Calculated properties

1. Cu3Au-type Ir3Ta: DFT-PBE mass density 20.84 g/cm3, average distance from each atom to its closest neighbor 2.774 Å, unit-cell parameter a 3.923 Å, ⟨d⟩ from the Ir site to its 12 NNs 2.774 Å; vs lab value: density 20.6 g/cm³ (approximate), a = 3.889 Å (diffraction)
2. C2NbTa (R3m): DFT-PBE mass density 8.764 g/cm3, average distance from each atom to its closest neighbor 2.090 Å, unit-cell parameter a 3.417 Å, lattice constant c 16.75 Å, ⟨d⟩ from the Nb site to its 4 NNs 2.093 Å
3. pyrochlore Hf2O7Y2, under uniaxial strain of +0.5% in the [110] direction: DFT-PBE mass density 7.400 g/cm3, average distance from each atom to its closest neighbor 2.127 Å, min. Y–1NN distance 2.272 Å, longest Y–neighbour distance in the first coordination sphere 2.529 Å, mean lateral strain ε_lat -0.134 %
4. Ir2GaSn (P-6m2): DFT-PBE mass density 13.00 g/cm3, average distance from each atom to its closest neighbor 2.619 Å, unit-cell parameter a 3.856 Å, lattice constant c 5.685 Å, ⟨d⟩ from the Sn site to its 6 NNs 2.688 Å
5. CrLa2O6 (I-42m): DFT-PBE mass density 4.903 g/cm3, average distance from each atom to its closest neighbor 2.000 Å, unit-cell parameter a 4.299 Å, lattice constant c 15.61 Å, ⟨d⟩ from the Cr site to its 4 NNs 1.653 Å
6. BiGa4Sb3 (Pmm2): DFT-PBEsol mass density 6.044 g/cm3, average distance from each atom to its closest neighbor 2.658 Å, unit-cell parameter a 4.360 Å, b lattice parameter 8.722 Å, lattice constant c 6.164 Å, ⟨d⟩ from the Ga site to its 4 NNs 2.670 Å
7. WAsBr (P-6m2): rev-vdW-DF2 mass density 9.448 g/cm3, average distance from each atom to its closest neighbor 2.640 Å, unit-cell parameter a 3.147 Å, lattice constant c 13.88 Å, ⟨d⟩ from the As site to its 3 NNs 2.611 Å
8. omega-Hf: DFT-PBEsol mass density 13.78 g/cm3, average distance from each atom to its closest neighbor 2.919 Å, unit-cell parameter a 4.930 Å, lattice constant c 3.065 Å, mean first-shell distance ⟨R⟩ for the Hf site 3.140 Å; vs lab value: Hf (α, P63/mmc): density 13.1 g/cm³ (300 K)
9. Y3AlO6 (R3): DFT-PBEsol mass density 5.191 g/cm3, average distance from each atom to its closest neighbor 2.031 Å, unit-cell parameter a 5.520 Å, lattice constant c 14.17 Å, ⟨d⟩ from the Y site to its 6 NNs 2.276 Å
10. Ag2AlGaS4 (Aem2): DFT-PBEsol mass density 4.356 g/cm3, average distance from each atom to its closest neighbor 2.295 Å, unit-cell parameter a 7.919 Å, b lattice parameter 7.817 Å, lattice constant c 10.86 Å
11. Co4Ge3Si (Pm): DFT-r2SCAN mass density 8.039 g/cm3, average distance from each atom to its closest neighbor 2.306 Å, unit-cell parameter a 5.340 Å, b lattice parameter 3.066 Å, lattice constant c 6.077 Å, interaxial angle β in the conventional cell 90.14 deg
12. AlNi (R-3m): DFT-PBEsol mass density 5.833 g/cm3, average distance from each atom to its closest neighbor 2.482 Å, unit-cell parameter a 2.700 Å, lattice constant c 11.59 Å, ⟨d⟩ from the Ni site to its 12 NNs 2.591 Å; vs lab value: AlNi (Pm-3m): density 5850 kg/m³